Task: estimate the PET-MAD-S 1.6 (machine-learned potential) result for Rb2AuBr3Cl in Amm2.
Answer: ΔEf -1.39 eV/atom

Task: estimate the MS0 result for Ti4V2CN in P-3m1 (remark: doubtful: it includes the strain energy of another functional's geometry).
Answer: ΔEf -0.58 eV/atom

Q: What does SevenNet-0 (machine-learned potential) give for Ga4TiO8 in C2/m?
A: The ΔEf is -2.16 eV/atom.

Task: estimate the GGA-PBEsol result for Al5As4Sb in I-4m2.
Answer: ΔEf -0.35 eV/atom

Q: What does HSE give for CaMgAu2Ga in I-4m2 (remark: doubtful: it includes the strain energy of another functional's geometry)?
A: The ΔEf is -0.59 eV/atom.

Task: estimate the r²SCAN+D3(BJ) result for NbW in Cmme.
Answer: ΔEf -0.04 eV/atom

Q: What does r²SCAN+rVV10 give for C2Si3 in Cm?
A: The ΔEf is 0.52 eV/atom.

Task: estimate the MACE-MPA-0 (machine-learned potential) result for Mg2WPt3 in P4/mmm.
Answer: ΔEf -0.61 eV/atom

Task: estimate the TPSS result for Pt10InSn in C2/m (remark: doubtful: it includes the strain energy of another functional's geometry).
Answer: ΔEf -0.24 eV/atom

Q: What does MACE-MPA-0 (machine-learned potential) give for NaHg2GaTe4 in I-42m?
A: The ΔEf is -0.39 eV/atom.

Task: estimate the HSE result for YTaO4 in I-4m2.
Answer: ΔEf -3.33 eV/atom
As measured, YTaO4 (M' monoclinic, P2/c) has a formation enthalpy of -2067 kJ/mol (powder, 298 K, oxide melt solution calorimetry with literature oxide enthalpies).

Q: What does HSE give for Li2InAlS2Se2 in P1?
A: The ΔEf is -1.19 eV/atom.